{"formula": "orthorhombic SrO3", "sg": "Aea2", "xc": "DFT (r2SCAN)", "volume [Å³/atom]": 14}
{"formula": "tetragonal ruthenium sesquisilicide", "sg": "P-4c2", "xc": "PET-MAD-S 1.6 (machine-learned potential)", "volume [Å³/atom]": 14, "experiment": "volume = 13.47 Å³/atom (diffraction)"}
{"formula": "tetragonal SnTaTi2", "sg": "P4/mmm", "xc": "DFT-PBEsol", "volume [Å³/atom]": 18}
{"formula": "tetragonal W4Ta3", "sg": "I4/mmm", "xc": "DFT (r2SCAN)", "volume [Å³/atom]": 17}
{"formula": "monoclinic Ru2PN3", "sg": "Pm", "xc": "DFT (r2SCAN)", "volume [Å³/atom]": 10}
{"formula": "Y4Ag4Se3STe4", "sg": "Pm", "xc": "DFT-PBEsol", "volume [Å³/atom]": 26}
{"formula": "orthorhombic GaCd7Mg", "sg": "Fmm2", "xc": "HISS", "volume [Å³/atom]": 21}
{"formula": "orthorhombic Al2Au2YSr", "sg": "Pmn21", "xc": "DFT-PBEsol", "volume [Å³/atom]": 22}
{"formula": "Sr2BaBN3", "sg": "P4/mmm", "xc": "PET-MAD-S 1.6 (machine-learned potential)", "volume [Å³/atom]": 19}
{"formula": "monoclinic Cu4Pt2La3", "sg": "C2/m", "xc": "BEEF-vdW", "volume [Å³/atom]": 22}
{"formula": "monoclinic BiTi2Sb", "sg": "P21", "xc": "PET-MAD-S 1.6 (machine-learned potential)", "volume [Å³/atom]": 21}
{"formula": "TiRuAgAl", "sg": "I-4m2", "xc": "DFT (r2SCAN)", "volume [Å³/atom]": 15}
{"formula": "cubic In4Au3PdZr4Mg4", "sg": "P-43m", "xc": "DFT-PBEsol", "volume [Å³/atom]": 20}
{"formula": "tetragonal Sr2Sb2Te", "sg": "I4/mmm", "xc": "r2SCAN+SOC", "volume [Å³/atom]": 34}
{"formula": "hexagonal In5AlZr12N6", "sg": "P-62m", "xc": "DFT-PBEsol", "volume [Å³/atom]": 17}
{"formula": "monoclinic ordered Bi2Si0.5Ge0.5O5", "sg": "Cm", "xc": "DFT (r2SCAN)", "volume [Å³/atom]": 14}
{"formula": "tetragonal Al8Ti", "sg": "I4/mmm", "xc": "DFT-PBEsol", "volume [Å³/atom]": 16}
{"formula": "tetragonal GaCo2Nb2Sb", "sg": "I-42d", "xc": "hybrid DFT (HSE06)", "volume [Å³/atom]": 16}
{"formula": "trigonal Ru2BaO6", "sg": "P-31m", "xc": "MACE-MPA-0 (machine-learned potential)", "volume [Å³/atom]": 16}
{"formula": "orthorhombic Ga2CuAuAg", "sg": "Fmm2", "xc": "DFT-PBEsol", "remark": "doubtful: it relaxed to a cell whose proportions differ from the given one's by over 8%", "volume [Å³/atom]": 16}
{"formula": "orthorhombic WTi3Si4", "sg": "Pmmm", "xc": "DFT-PBEsol", "volume [Å³/atom]": 14}
{"formula": "orthorhombic CuLaBaS3", "sg": "Cmcm", "xc": "DFT-PBEsol", "volume [Å³/atom]": 24}
{"formula": "Mn5CoNi4", "sg": "P4/m", "xc": "DFT-PBEsol", "volume [Å³/atom]": 12}
{"formula": "cubic AgNi4S8", "sg": "F-43m", "xc": "DFT (r2SCAN)", "volume [Å³/atom]": 17}